DFT results

DFT (LDA) predicts that the (0 1 0) surface of InAl5 (space group C2/m, no. 12) (t_film = 9.1 Å) has a work function of 4.0 eV.
PBE0@PBE predicts that the (1 0 0) surface of β-NaFeO2-type magnesium silicon nitride (t_film = 8.0 Å) has an ionization energy of 6.1 eV.
DFT-PBE predicts that BaHgGeSe4 (space group Ama2, no. 40) has a lattice constant a of 11.54 Å, a lattice constant b of 11.26 Å and a lattice constant c of 6.801 Å. Measurements on it find a = 11.255, b = 11.033, c = 6.685 Å (153 K, diffraction, on the paper's own axes).
DFT-PBE predicts that the (1 0 0) surface of PbFCl-type BaFCl (t_film = 6.6 Å) has a surface energy of 0.4 J/m².
DFT-PBE predicts that a neutral interstitial F atom (F_i) in In2AlP3 (space group P3m1, no. 156) (24-atom supercell) has a calculated widest gap near the Fermi level of 1.097 eV and a calculated gap between filled and empty levels of 0.000 eV.
DFT (LDA) gives a sheet of Ga4TeSeS2 (space group Cm, no. 8) (1 monolayer) a hole mass (harmonic mean over directions) of 0.196 m_e.
r2SCAN+rVV10 gives Pb substituting for Al in In2AlGaP2As2 (space group Fmm2) (1 in 4) (remark: doubtful: it includes the strain energy of another functional's geometry) a substitution energy of 2.2 eV.
DFT-PBE gives Ga2CO (space group P3m1) a density of states within about 0.4 eV of the Fermi level of 0.105 states/eV per atom.
DFT-PBE predicts that the (0001) surface of Pt2Ga3 (space group P-3m1, no. 164) (t_film = 10.4 Å) (remark: doubtful: it includes the strain energy of another functional's geometry) has a surface energy of 1.1 J/m².
PET-MAD-S 1.6 (machine-learned potential) gives HfNF (space group P-1, no. 2) a shear modulus (Hill average) of 47.02 GPa, a Young's modulus (Hill average) of 124.1 GPa, a Poisson's ratio (Hill average) of 0.319, a longitudinal speed of sound in a polycrystal of 4.524 km/s, a transverse speed of sound in a polycrystal of 2.330 km/s and an elastic Debye temperature of 326.1 K.
DFT (LDA) predicts that the (11-20) surface of wurtzite indium antimonide (t_film = 4.7 Å) has a calculated smallest direct gap of 1.361 eV. When bulk InSb (sphalerite, F-43m) is measured, the band gap is 0.18 eV (at Γ).
DFT (LDA) gives a sheet of PbSnS2 (space group P21/m) (3 layers) (remark: doubtful) an ionization energy of 5.0 eV.
DFT (LDA) predicts that a neutral Sn vacancy (site 1 of 6) in Sn3Si2 (space group Cm) (30-atom cell) has a calculated gap between filled and empty levels of 0.000 eV.
DFT-PBEsol predicts that the (11-20) surface of HgSnN2 (space group P3m1, no. 156) (t_film = 7.1 Å) has a calculated smallest direct gap of 0.228 eV.
DFT-r2SCAN gives 3R-NbS2 (space group R3m) a density of states within about 0.2 eV of the Fermi level of 0.841 states/eV per atom and a mean Fermi velocity of 2.469 10⁵ m/s.
PBE+D3(BJ) predicts that a sheet of gallium selenide (space group P-6m2, no. 187) (layer count 3) has an ionization energy of 5.3 eV. Experiment gives GaSe (P-6m2) an ionisation energy of 5.4 eV (ultraviolet photoemission in ultrahigh vacuum).
LAK gives a neutral Mg vacancy defect (v_Mg) (site 2 of 4) in magnesium sulfide (space group P6_3mc, no. 186) (48-atom simulation cell, Mg-rich chemical potentials) (remark: doubtful: it includes the strain energy of another functional's geometry) a formation energy of 6.8 eV.
DFT-PBE gives IrNiSi2 (space group Pmc2_1, no. 26) a bulk modulus of 185 GPa.
PBEsol+D3 gives an As substitutional on S (As_S) (site 2 of 5) in Hg8S5Se3 (space group P3m1, no. 156) (20% As-doped) a calculated gap between filled and empty levels of 0.000 eV.
PET-OMAD-S (machine-learned potential) predicts that Ba2Sn5Ge (space group Amm2) has a volume of 30 Å³ per atom.
DFT (LDA) gives the (100) surface of rutile VO2 (space group P42/mnm) (9.1 Å film) a surface energy of 1.0 J/m².
MACE-MPA-0 (machine-learned potential) predicts that MgZn5O6 (space group P31m, no. 157) has a volume of 12 Å³ per atom.
DFT-PBEsol predicts that a P substitutional on S (P_S) (next to 1 Hg and 3 Zn) in CdHgZn2S4 (space group R3m, no. 160) (6.25% P-doped) (remark: doubtful) has a net spin moment of the cell of 0.443 μB and a largest spin moment on one atom of 0.049 μB.
DFT-PBEsol gives a neutral Ta vacancy defect (v_Ta) in tantalum pentoxide (space group Cmmm, no. 65) (28-atom supercell) a mean outward shift of the defect site's first shell of neighbours of -0.090 Å and a largest shift of a host atom of 1.287 Å.
r2SCAN+D3(BJ)-ATM+SOC gives the (100) surface of matlockite-type SrFCl (space group P4/nmm) (6.2 Å film) an electron affinity of 1.4 eV.
DFT-PBEsol predicts that TiGeSi (space group C2/c, no. 15) has a density of states within about 0.2 eV of the Fermi level of 0.359 states/eV per atom.
r2SCAN+SOC predicts that Mo substituting for Ti in TiTaSi4 (space group C2) (1 in 5) (remark: doubtful: it includes the strain energy of another functional's geometry) has a substitution energy of 1.4 eV.
DFT-PBEsol gives Br substituting for S in TaInS2 (space group P3m1) (1 in 18) a density of states within about 0.4 eV of the Fermi level of 0.330 states/eV per atom.
DFT-PBE gives the (001) surface of PdNiSi2 (space group P21/m) (11.9 Å film) a calculated band gap of 0.0 eV.
DFT-PBE gives a neutral Ga vacancy in GaAlO3 (space group R32) (40-atom cell) a mean outward shift of the defect site's first shell of neighbours of 0.150 Å and a largest shift of a host atom of 0.363 Å.
rVV10 gives a sheet of W2CrMoO12 (space group Cm) (2 layers) (remark: doubtful) an electron affinity of 7.0 eV.
rev-vdW-DF2 gives a neutral Sn antisite on the Mg site (Sn_Mg) in MgSn3O4 (space group I4mm, no. 107) (relative to the pure elements, supercell of 32 atoms) a formation energy of 1.9 eV.